Compound	Symmetry	Case	expt.	Method	Remark	Result
Ni₄PtZr	F4̄3m	pressure: 2.5 GPa	-	vdW-DF2	-	lowest optical-branch frequency at the BZ center (negative for an imaginary mode) 107.6 cm⁻¹
Ir₃Fe	I4/mmm	-	-	DFT (r2SCAN)	-	lowest optical-branch frequency at the BZ center (negative for an imaginary mode) 131.6 cm⁻¹
AlGa₃Sb₄	Pm	-	-	DFT (r2SCAN)	-	lowest optical-branch frequency at the BZ center (negative for an imaginary mode) 43.22 cm⁻¹
Li3SbS4	P-43m	-	-	hybrid DFT (HSE06)	-	lowest optical-branch frequency at the BZ center (negative for an imaginary mode) 127.5 cm⁻¹
VS2	R3m	-3.6% uniaxial strain along [1-100]	-	DFT (LDA)	doubtful	lowest optical-branch frequency at the BZ center (negative for an imaginary mode) 231.5 cm⁻¹
rhombohedral AlLaO₃	-	uniaxially strained by -0.8% along [0001]	unstrained AlLaO3 (R-3c): thermal conductivity = 9 W/(m K) (295 K), thermal conductivity = 11.5 W/(m K) (295 K, dc heated bar)	DFT (r2SCAN)	-	lowest optical-branch frequency at the BZ center (negative for an imaginary mode) 52.79 cm⁻¹; directionally averaged lattice thermal conductivity κ_L at 300 K 11.53 W m-1 K-1; lattice contribution to the thermal conductivity normal to the c axis at 300 K 10.78 W m-1 K-1; c-axis component of the lattice thermal conductivity tensor at 300 K 13.02 W m-1 K-1; mean κ_lat of the monoisotopic crystal at T = 300 K 11.54 W m-1 K-1
CuPtHf₄	P4/mmm	-	-	hybrid DFT (HSE06)	-	lowest optical-branch frequency at the BZ center (negative for an imaginary mode) 56.67 cm⁻¹
Zn₂Au₂Ba₃As₄	P3̄m1	-	-	MACE-MPA-0 (machine-learned potential)	-	lowest optical-branch frequency at the BZ center (negative for an imaginary mode) 32.04 cm⁻¹